DFT results

Formula & Space group & System & Theory & Volume [Å³/atom] & measured \\
\hline
Co₃Ag & Pmmm & -1.5% biaxial strain in the (001) plane & EAM (force field) & 12.7 & - \\
rutile-type ZrO₂ & - & - & DFT-PBEsol & 12.7 & ZrO2 (P21/c): volume = 11.74 Å³/atom (diffraction) \\
InGaAl₂O₆ & R3 & +1.5% biaxial strain in the (0001) plane & SevenNet-0 (machine-learned potential) & 10.3 & - \\
GeSi2 & Imma & - & DFT-PBEsol & 21.0 & - \\
Fe₂Co₆NiSi₃ & I4/mmm & +2% uniaxial strain along [100] & DFT-PBEsol & 10.6 & - \\
Ti₂IrNiSi₂ & P2₁/m & - & DFT-r2SCAN & 13.7 & - \\
LaPd₂As₂ & P4/mmm & - & PW91 & 20.4 & - \\
scheelite-type NaO₄I & I4₁/a & -1.5% biaxial strain in the (001) plane & optB88-vdW & 14.2 & unstrained NaO4I (I41/a): volume = 14.18 Å³/atom (diffraction) \\
VO & I4/mmm & at 2 GPa & DFT-PBE & 9.6 & VO (Fm-3m) at ambient pressure: volume = 8.74 Å³/atom (diffraction) \\
Mg16La6CrCd6 & Fm-3m & - & DFT-PBE & 25.4 & - \\
In₂GaP₃ & P3m1 & - & GFN1-xTB (tight binding) & 24.9 & - \\
delafossite ScAgO2 & R-3m & - & MS2 & 13.8 & - \\
θ-TaN & P-6m2 & - & PET-OMAD-S (machine-learned potential) & 10.6 & volume = 10.78 Å³/atom (diffraction) \\
Cs₂LiLuCl₆ & Fm3̄m & - & DFT-PBE & 29.3 & - \\
LuNiC₂ & Amm2 & - & MACE-MPA-0 (machine-learned potential) & 11.7 & - \\
InGa₃Se₄ & Cm & - & rev-vdW-DF2 & 26.2 & - \\